Formula; Space group; Case; experiment; Functional; Remark; Result
trigonal Ru4IrCo5; P3m1; Cu substituting for Co (Cu_Co) (site 1 of 5), with 20% copper; -; PBEsol; -; "unit-cell edge length a 2.634 Å; unit-cell parameter c 20.47 Å; mean dopant-site bond length (CN = 12) 2.607 Å; relative variation of the volume per atom 1.083 %"
(001) triclinic Ag5In2Sn2 surface; P-1; 11.2 Å slab; -; HSE06; -; average DOS within approximately ±0.2 eV of the Fermi level 0.291 states/eV per atom
TaWMoP3; R3; neutral W interstitial, 24-atom cell, from the pure elements; -; PBEsol; -; formation enthalpy 8.20 eV
hexagonal CaLaPt4Sn2; P-6m2; Pb substituting for Sn (Pb_Sn), substituted fraction x = 1/8; -; HSE06; doubtful: it includes the strain energy of another functional's geometry; substitutional energy 0.86 eV
hexagonal CaPd6As4; P-6m2; Zn substituting for As (Zn_As) (9-fold site), substituted fraction x = 1/12; -; PBEsol; -; average DOS within approximately ±0.4 eV of the Fermi level 0.483 states/eV per atom
thortveitite (scandium disilicate); C2/m; -; Young's modulus 229 GPa (beta (type C), ceramic, 300 K, nanoindentation); PBEsol; -; "G_H 72.49 GPa; isotropic Young's modulus in the Voigt–Reuss–Hill (VRH) scheme 190.0 GPa; Voigt-Reuss-Hill Poisson ratio ν_VRH 0.311; longitudinal wave velocity of the polycrystalline aggregate 8.828 km/s; S-wave velocity of the polycrystalline material 4.626 km/s; Debye temperature from elastic constants 682.5 K"
(001) β-CsBiS2 surface; -; 10.8 Å slab; -; HSE06; -; surface energy σ 0.18 J/m2
orthorhombic cesium tetrachloroaluminate; Pnma; -; volume 32.35 Å³/atom (diffraction); PET-OMat-S (machine-learned potential); -; volume 35.4 Å^3/atom